Computed values

## trigonal CdCl$_6$IrRb (No. 149)
TM results
formation energy per atom: -1.13 eV per atom

## tetragonal iron platinum (No. 129)
DFT-r2SCAN results
remark: doubtful: it relaxed to a cell whose proportions differ from the given one's by over 8%
formation energy per atom: -0.22 eV per atom
expt.: FePt (P4/mmm): formation enthalpy = -46 kJ/mol (high-temperature direct synthesis calorimetry)

## rhombohedral CdO$_6$PbY$_2$ (No. 146)
SevenNet-l3i5 (machine-learned potential) results
formation energy per atom: -2.22 eV per atom

## tetragonal AuBaGe$_2$In (No. 107)
MACE-MPA-0 (machine-learned potential) results
formation energy per atom: -0.43 eV per atom

## monoclinic B$_3$InN$_4$ (No. 8)
DFT-PBEsol results
formation energy per atom: -0.68 eV per atom

## Zn6S2Te3Se (P1)
DFT-PBEsol results
formation energy per atom: -0.56 eV per atom

## trigonal CTiV (No. 156), 1/1 superlattice
DFT-r2SCAN results
formation energy per atom: -0.64 eV per atom

## trigonal ordered Zn$_{0.25}$Cd$_{0.75}$Te (No. 156)
DFT (LDA) results
formation energy per atom: -0.26 eV per atom

## PbFe2S4 (I4/m)
DFT-r2SCAN results
formation energy per atom: -0.54 eV per atom

## triclinic GaSScSe$_2$TeZn (No. 1)
MACE-MPA-0+D3(BJ) (machine-learned potential) results
formation energy per atom: -0.85 eV per atom

## tetragonal As$_2$CuO$_4$ (No. 130)
DFT (LDA) results
remark: not the ground state; doubtful: it includes the strain energy of another functional's geometry
formation energy per atom: -1.25 eV per atom

## cubic PdSiTi (No. 216)
PET-OMAD-S (machine-learned potential) results
formation energy per atom: -0.69 eV per atom

## Pd3PtAg2Ga2 (I4mm)
AM05 results
remark: doubtful: it includes the strain energy of another functional's geometry
formation energy per atom: -0.44 eV per atom

## tetragonal AlAs$_4$Ga$_2$Tl (No. 121)
DFT-PBEsol results
formation energy per atom: -0.21 eV per atom

## tetragonal ordered Cs$_{0.75}$Rb$_{0.25}$CaAs$_{0.5}$Sb$_{0.5}$ (No. 107)
DFT (LDA) results
formation energy per atom: -0.91 eV per atom

## ScZrIr2 (P4/mmm)
r²SCAN+rVV10 results
formation energy per atom: -1.03 eV per atom

## orthorhombic Al$_4$CoNi$_2$Rh (No. 47)
DFT-r2SCAN results
formation energy per atom: -0.74 eV per atom

## monoclinic CoCs$_2$NiPdS$_4$ (No. 12)
DFT-PBEsol results
formation energy per atom: -0.77 eV per atom

## tetragonal Cr$_2$PSiY (No. 107)
DFT-PBEsol results
remark: not the ground state
formation energy per atom: -0.69 eV per atom

## half-Heusler HfIrSb
DFT-HSE06 results
remark: doubtful: it includes the strain energy of another functional's geometry
formation energy per atom: -1.18 eV per atom

## tetragonal Ca$_2$IrLaSr (No. 123)
r²SCAN+rVV10 results
formation energy per atom: -0.28 eV per atom

## trigonal Bi$_2$O$_6$Sr (No. 162)
r²SCAN+D4 results
formation energy per atom: -1.54 eV per atom

## tetragonal In$_2$N$_4$ScY (No. 99)
DFT-r2SCAN results
formation energy per atom: -0.97 eV per atom

## TiMo2S5Se (P3m1)
RPA@r²SCAN results
formation energy per atom: -1.07 eV per atom